Computed values

* PbHfSr2O6 (I4/m): DFT (PBE) (remark: doubtful) hole eff. mass (directional harmonic avg.) 2.629 m₀
* PdFe (R-3m): PW91 net magnetization 1.61 Bohr magnetons per atom; vs experiment: PdFe (alloy, Fm-3m): saturation moment per atom = 1.685 μB (magnetic induction)
* beta-GaSe (P63/mmc): DFT-LDA heat of formation -0.57 eV atom⁻¹; vs experiment: GaSe (phase not stated): formation enthalpy = -38.5 kcal/mol (298 K)
* PbAlLa (I41md): r2SCAN meta-GGA heat of formation -0.52 eV atom⁻¹
* Sr2RuNbO6 (P4/mmm), -1% uniaxial strain along [110]: PW91 density of electronic states g(E) within roughly 0.2 eV on either side of the Fermi level 0.235 states/eV per atom, highest spin magnetic moment among all atomic sites 0.863 μB
* Zn3Cs2N2S (P6/mmm): DFT-LDA me* 0.27 m₀
* rutile VO2 (P42/mnm), at p = 5 GPa: r2SCAN meta-GGA volume per atom 9.5 Å³ per atom; vs experiment: VO2 (P42/mnm) at ambient pressure: volume = 9.77 Å³/atom (diffraction)
* CoSe (P63mc), at p = 3 GPa: DFT (PBE) density of electronic states g(E) within roughly 0.2 eV on either side of the Fermi level 0.922 states/eV per atom, Fermi-surface average of vF 3.433 10⁵ m/s, enthalpy with the P63/mmc phase taken as zero 151.4 meV atom⁻¹
* VLi3S4 (P-43m): DFT-LDA volume per atom 23.7 Å³ per atom
* NiCoFe (I4mm), at p = 16 GPa: DFT (PBE) a 2.433 Å, lattice parameter c 10.54 Å, ρ 9.232 g/cm^3, average nearest-neighbor distance 2.432 Å, smallest first-neighbour distance of iron 2.433 Å, maximum first-shell bond length around iron 2.474 Å
* body-centered cubic Ta: DFT (PBE) volume per atom 18.2 Å³ per atom; vs experiment: volume = 18.06 Å³/atom (diffraction)
* SnInAg5Sb (Pmm2): DFT (PBE) computed energy gap 0.00 eV